alpha-lithium aluminium oxide / r2SCAN / mean atomic volume: 8.0 Å³/atom [measured: LiAlO2 (P41212): volume = 10.43 Å³/atom (345 K, diffraction)]
NiV₃S₆ (space group P1̄) / r2SCAN / mean atomic volume: 16.7 Å³/atom
MgGa2Se4 (space group I-4) / r2SCAN+rVV10 / mean atomic volume: 25.1 Å³/atom
NpO2 (space group Fm-3m) / r2SCAN / mean atomic volume: 13.3 Å³/atom [measured: volume = 13.37 Å³/atom (diffraction)]